Calculated properties

Lu$_6$P$_2$SbAs$_3$ (Cm)
functional: DFT-r2SCAN
volume: 23.0 Å³/atom

SnGe (P21)
functional: DFT-r2SCAN
volume: 25.9 Å³/atom

La$_2$Ir$_3$AlSi$_4$ (P$\bar{4}$m2), at a pressure of 1.5 GPa
functional: DFT-r2SCAN
volume: 17.8 Å³/atom

La$_4$AsPTe$_2$ (Pmm2)
functional: DFT-PBEsol
volume: 30.1 Å³/atom

LiH$_2$I (P2$_1$/m), -0.75% (001) biaxial strain
functional: r2SCAN+D3(BJ)
volume: 18.8 Å³/atom

Ta$_2$CrMn$_3$ (R$\bar{3}$m), 120° magnetically ordered state
functional: DFT-PBEsol
volume: 12.9 Å³/atom

ScTlS2O8 (P-3m1)
functional: MACE-MPA-0 (machine-learned potential)
volume: 16.8 Å³/atom

In2B4PSb5 (P3m1), -1.5% biaxial strain in the (0001) plane
functional: rev-vdW-DF2
volume: 21.6 Å³/atom

RuSb (Pnma), +0.8% (010) biaxial strain
functional: vdW-DF2
volume: 21.1 Å³/atom
experiment: unstrained RuSb (Pnma): volume = 18.15 Å³/atom (diffraction)

β-As$_2$Te$_3$ (R$\bar{3}$m), +0.8% uniaxial strain parallel to [0001]
functional: r2SCAN+D3(BJ)
volume: 28.1 Å³/atom
experiment: unstrained As2Te3 (C2/m): volume = 28.35 Å³/atom (300 K, diffraction)

LaRu$_3$B$_2$ (P6/mmm)
functional: MS-B86bl
volume: 13.5 Å³/atom
experiment: volume = 13.63 Å³/atom (diffraction)

La$_2$SnBr$_2$ (R$\bar{3}$m)
functional: r2SCAN+D3(BJ)
volume: 35.9 Å³/atom

Zr2WSi2 (P4/mbm), +1.6% biaxial strain in the (001) plane
functional: MACE-MPA-0 (machine-learned potential)
volume: 17.2 Å³/atom

In$_3$Al$_5$Sb$_7$As (R3m)
functional: PET-MAD-S 1.6+D3(BJ) (machine-learned potential)
volume: 30.1 Å³/atom

Mg2Hg2SSe3 (P3m1)
functional: MS1
volume: 27.2 Å³/atom

C$_3$H$_5$AuClN (P2$_1$/m), at a pressure of 2 GPa
functional: MACE-MPA-0+D3(BJ) (machine-learned potential)
volume: 11.5 Å³/atom